| Compound | Symmetry | Case | Theory | Remark | Computed electronic band gap [eV] | experiment |
|---|---|---|---|---|---|---|
| ZnIr2S4 | Fd-3m | - | HSE06 | - | 2.15 | - |
| B2 LiPd | - | - | TPSS | - | 0.00 | - |
| Mg4GaSn | P4/mmm | - | MS-B86bl | - | 0.00 | - |
| InAl2P2Sb | Imm2 | - | CAM-B3LYP | - | 3.59 | - |
| LiCl | P6_3/mmc | - | HISS | - | 7.64 | LiCl (NaCl structure, Fm-3m): band gap 9.5 eV (approximate value) |
| FeNbO4 | Cmmm | - | LDA | not the ground state | 0.00 | FeNbO4 (phase not stated): optical gap 2.05 eV (indirect, photoelectrolysis quantum efficiency) |
| BaTiO3 | R-3 | - | B1WC | - | 5.11 | BaTiO3 (P4mm): band gap 3.3 eV (n-type) |
| tetragonal LaVO4 | I41/amd | - | LC-ωPBE | - | 9.94 | LaVO4 (P21/c): optical gap 3.4 eV (roughly, from a Tauc plot that assumes an indirect gap, at room temperature, by diffuse reflectance, on a polycrystal) |
| NaGaO2 | R-3m | biaxially strained by +3% in the (0001) plane | DD-RSH-CAM | - | 6.34 | - |
| Cd3Hg2Se2Te3 | R3m | - | AM05 | - | 0.00 | - |
| HfTiB4 | P6/mmm | 1 + 1 superlattice | HSE06 | - | 0.00 | - |
| Rb2LiAlF6 | P-3m1 | -1% biaxial strain in the (11-20) plane | DD-PBE0+SOC | - | 13.18 | - |
| Sr2CuPdCl8 | Fmmm | - | HSEsol | not the ground state | 2.17 | - |
| Ni3Sn4 | C2/m | - | r2SCAN | - | 0.00 | band gap 0 eV (metallic, no gap) |
| CsRb2KAu2Bi2 | Pm | - | r2SCAN | - | 1.00 | - |
| Zn3GaAlS6 | R3m | - | r2SCAN+D4 | doubtful: so small a gap may close between the k-points | 0.02 | - |